Simulation summary

With RPBE, we obtain for Pb2VO2(SeO3)2Cl (P21) (remark: it relaxed far from the starting structure) an average volume per atom of 20 Å³ per atom. When Pb2VO2(SeO3)2Cl (P21) is measured, the volume is 15.75 Å³/atom (293 K, diffraction).
Calculations on spinel V$_{2}$CuS$_{4}$ with revPBE+D3 yield a spin magnetic moment μ$_{S}$ on the copper atom of 0.00 μB and a spin magnetic moment μ$_{S}$ on the vanadium atom of 1.04 μB.
Calculations on Pb2NbO2(SeO3)2Cl (P21) with r2SCAN0 yield a calculated lowest direct bandgap of 4.84 eV.
With r2SCAN, we obtain for rock-salt CaO a high-frequency dielectric constant of 3.52. In experiments on it, the electronic permittivity is 3.28 (NaCl type).
Calculations on V$_{2}$Ba$_{2}$Te$_{2}$O$_{11}$ (P2$_{1}$/m) with vdW-DF-cx yield a cell parameter a of 7.441 Å, a cell length b of 7.655 Å, a c of 9.529 Å and a β of 93.60 degrees.
Calculations on Ni$_{2}$YB$_{2}$C (I4/mmm) with revTPSS yield an average volume per atom of 11 Å³ per atom.
With SCAN, we obtain for Mo$_{3}$Zn$_{2}$O$_{8}$ (P6$_{3}$mc) a calculated band-gap energy of 2.0 eV. When it is measured, the band gap is 1.75 eV (polar hexagonal A2Mo3O8 (kamiokite type), single crystal, optical transmittance).
Calculations on InTiPd$_{2}$ (Fm-3m) with r2SCANh yield an enthalpy of formation of -0.7 eV/atom.
With B3LYP, we obtain for NiSO$_{4}$ (Cmcm) a calculated lowest direct bandgap of 4.97 eV.
Calculations on ZrRb$_{2}$F$_{6}$ (P-3m1) with B3LYP yield a cell parameter a of 6.260 Å and a c of 4.925 Å. In experiments on it, a = 6.16, c = 4.82 Å (diffraction).
With r2SCAN, we obtain for LiNO3 (R-3c) a cohesive energy of 4.01 eV/atom.
With r2SCANh, we obtain for orthorhombic LuFeO3 (Pnma) a calculated band-gap energy of 3.1 eV. In experiments on it, the optical gap is 2.06 eV (orthorhombic perovskite, powder, direct-transition Tauc fit, UV-vis absorbance).
Calculations on B20 FeGe (P2$_{1}$3) with r2SCAN+rVV10 yield a cell parameter a of 4.663 Å. When it is measured, a = 4.701 Å (cubic B20, 290 K).
With PET-OMAD, harmonic, on a structure that the potential relaxed and DFT didn't, we obtain for cubic ZnS a TO phonon frequency at Γ of 278 cm⁻¹. As measured, it has a zone-centre TO phonon of 271 cm⁻¹ (zincblende, 300 K).
Calculations on scheelite-type BaWO4 (I41/a) with r2SCAN+rVV10 yield a cohesive energy of 6.57 eV/atom.
With LDA, we obtain for spinel Cr$_{2}$FeO$_{4}$ a C33 of 284 GPa, a C44 of 63.2 GPa and a C66 of 63.2 GPa. In experiments on it, the C44 is 117 GPa (chromite, spinel, single crystal, 298 K).
Calculations on diamond-cubic Ge (Fd-3m) with HSE06 yield a calculated lowest direct bandgap of 0.73 eV.
Calculations on Ga$_{2}$CoO$_{4}$ (Imma) with PBE+U yield a spin magnetic moment μ$_{S}$ on the cobalt atom of 2.55 μB.
Calculations on cubic GaN with r2SCAN yield a maximum Gamma-point phonon wavenumber with the LO-TO correction of 737 cm⁻¹ and a longitudinal-optical (LO) phonon frequency at the Brillouin zone center of 737 cm⁻¹. Experiment gives it a zone-centre LO phonon of 92.1 meV (zinc blende, single crystal, 300 K).
Calculations on In$_{2}$Ba$_{2}$Se$_{5}$ (Pbca) (structure from r2SCAN with the rVV10 vdW correction) with PBEsol-1/2 yield a calculated band-gap energy of 2.5 eV.
Calculations on MnBi$_{2}$Te$_{4}$ (R-3m) with BLYP (remark: it relaxed far from the starting structure) yield a cell parameter a of 4.464 Å and a c of 59.834 Å. When MnBi2Te4 (R-3m) is measured, a = 4.334, c = 40.931 Å (room-temperature powder XRD).
With HSEsol, we obtain for Bi$_{4}$GeTe$_{7}$ (P-3m1) an enthalpy of formation of -0.2 eV/atom. Experimentally, it has a formation enthalpy of -231.7 kJ/mol, or -0.2001 eV/atom (298 K, EMF).
Calculations on K$_{3}$B$_{6}$O$_{10}$Br (R3m) (with r2SCAN cell and atomic positions) with PBE0 yield a calculated band-gap energy of 7.4 eV.
Calculations on Al$_{2}$Ca$_{3}$Si$_{3}$O$_{12}$ garnet with B3LYP yield a high-frequency dielectric constant of 2.95.
Calculations on Cr$_{2}$Sr$_{3}$O$_{8}$ (R-3m) with PBE+D3 yield a cell parameter a of 5.565 Å and a c of 20.195 Å. In experiments on it, a = 5.562, c = 20.221 Å (trigonal R-3m, single crystal, earlier single-crystal diffraction).
Calculations on CsCl-type AuTm (Pm-3m) with HSEsol yield a cell parameter a of 3.500 Å. In experiments on it, a = 3.52 Å (diffraction).
Calculations on Al$_{2}$Be$_{3}$Si$_{6}$O$_{18}$ beryl with optB86b-vdW yield a C33 of 267 GPa, a C44 of 60.0 GPa and a C66 of 82.9 GPa. In experiments on it, the C33 is 277.6 GPa (beryl, single crystal, 298 K), the C44 is 66.1 GPa (hexagonal, single crystal, 298 K) and the C66 is 91 GPa (beryl, single crystal, adiabatic).
Calculations on alpha-MoO$_{3}$ (Pnma) with RPBE (remark: it relaxed far from the starting structure; the highest of several in any direction) yield a longitudinal-optical (LO) phonon frequency at the Brillouin zone center of 1015 cm⁻¹.
With r2SCAN, we obtain for orthorhombic Ca$_{2}$Ge a cell parameter a of 7.652 Å, a cell length b of 4.834 Å and a c of 9.007 Å. In experiments on it, a = 7.734, b = 4.834, c = 9.069 Å (diffraction, on the paper's own axes).
With r2SCANh, we obtain for half-Heusler HfPdSn (F-43m) a cell parameter a of 6.312 Å. Experimentally, it has a = 6.299 Å (diffraction).
With HSE06, we obtain for β-Cs$_{2}$SO$_{4}$ a calculated band-gap energy of 6.8 eV.
With optB86b-vdW, we obtain for ZB InP a B$_{0}$ of 63 GPa. Experimentally, it has a bulk modulus of 71 GPa (from measured elastic constants).